Calculated properties

Compound	Symmetry	Case	Method	Remark	Result	experiment
Ga7AlSb2PAs5	Pm	-	DFT-r2SCAN	-	m$_{h}$* (harmonic average over directions) 0.130 m_0	-
zinc-blende CdSe	F-43m	In substituting for Cd, 1 in 16	DFT-PBEsol	doubtful	M$_{tot}$ per cell 0.500 μB; maximum local spin moment 0.063 μB	-
TaN	P-62m	(10-10) surface, 7.6 Å film	DFT-PBE	-	specific surface energy 2.7 J m⁻²	-
Mo$_{2}$S$_{2}$SeTe	No. 6	isolated sheet, thickness 1 layer	DFT-PBE	doubtful	ionization energy 4.8 eV	-
Au$_{3}$Rb$_{3}$Sb$_{2}$	No. 166	-	DFT-PBE	-	mean atomic volume 35 Å3/atom	volume 32.49 Å³/atom (diffraction)
Al6As2PSb3	Cm	-	DFT-PBEsol	-	calculated E$_{gap}$ 0.4 eV	-
GeO$_{4}$Si	No. 5	(001) slab, film thickness 6.3 Å	DFT-r2SCAN	-	average nearest-neighbor distance 1.621 Å; extent of the slab's atomic coordinates along the surface normal 5.886 Å; minimum atomic pair distance r$_{min}$ 1.610 Å	-
delafossite CuO$_{2}$Rh	-	-	DFT-PBE	-	unit-cell parameter a 3.122 Å; c-axis length 17.15 Å	a = 3.08, c = 17.09 Å
CHfN$_{2}$Zr$_{2}$	No. 71	(001) slab, film thickness 14.7 Å	vdW-DF-cx	-	workfunction 2.1 eV	-
BiSbSe$_{4}$Sn	No. 160	-	rev-vdW-DF2	-	unit-cell parameter a 4.152 Å; c-axis length 39.16 Å	-
Ge$_{2}$HfO$_{8}$Zr	No. 89	-	MACE-MPA-0 (machine-learned potential)	-	mean atomic volume 11 Å3/atom	-
AlCoO$_{3}$	No. 148	(0001) slab, film thickness 12.9 Å	TPSS	-	calculated E$_{gap}$ 1.1 eV	-
GeSn4SiN8	Pm	-	HSE06@PBE	-	calculated E$_{gap}$ 2.1 eV	-
silver indium sulfide (AgInS$_{2}$)	No. 33	(010) slab, film thickness 12.3 Å	DFT-PBEsol	-	E$_{vac}$ − E$_{CBM}$ 4.8 eV	-
MgCdZn2Te4	P-4m2	neutral Mg vacancy, 32-atom cell	DFT-PBEsol	-	calculated largest E$_{g}$ near the Fermi energy 0.994 eV; calculated gap between the highest occupied and lowest unoccupied levels 0.000 eV	-
AuCuSn8	C222	(010) surface, 12.2 Å film	DFT-PBE	-	average nearest-neighbor distance 2.786 Å; extent of the slab's atomic coordinates along the surface normal 8.683 Å; minimum atomic pair distance r$_{min}$ 2.728 Å	-
C$_{3}$Hf$_{2}$Ti	No. 164	(10$\bar{1}$0) slab, film thickness 8.3 Å	DFT-PBEsol	-	workfunction 3.7 eV	-
(101) NaGaTe₂ surface	I4/mcm	13.0 Å film	DFT-r2SCAN	doubtful: it includes the strain energy of another functional's geometry	specific surface energy 0.4 J m⁻²	-
AlCo$_{2}$Pt	No. 139	-	EAM (force field)	-	mean atomic volume 13 Å3/atom	-
CdHg$_{4}$SeTe$_{4}$	No. 160	(11$\bar{2}$0) slab, film thickness 4.6 Å	DFT-PBEsol	-	calculated E$_{gap}$ 1.4 eV	-
silica (SiO$_{2}$)	No. 9	-	HSE06@PBE	-	calculated minimum direct energy gap 7.532 eV	SiO2 (P42/mnm): optical gap 8.75 eV (single crystal, 290 K, optical absorption threshold)
Ge$_{2}$N$_{8}$Si$_{3}$Sn	No. 12	In$_{Ge}$ defect, x_In = 12.5%	DFT-PBEsol	-	unit-cell parameter a 10.03 Å; b 5.748 Å; c-axis length 5.809 Å; mean dopant–neighbour distance over the 6 closest atoms 2.172 Å; relative change in mean atomic volume 1.399 %	-
Li2MgPb	P63/mmc	neutral Li-on-Pb antisite, 24-atom cell	PBE+D3(BJ)	doubtful: the moment doesn't fit the electron count, so bands are partly filled on this k-mesh	M$_{tot}$ per cell 1.303 μB; maximum local spin moment 0.089 μB	-
Co$_{2}$NiSi$_{6}$	No. 71	(100) slab, film thickness 3.8 Å	DFT-PBE	-	mean density of states in a window of roughly ±0.2 eV centred on E$_{F}$ 0.532 states/eV per atom	-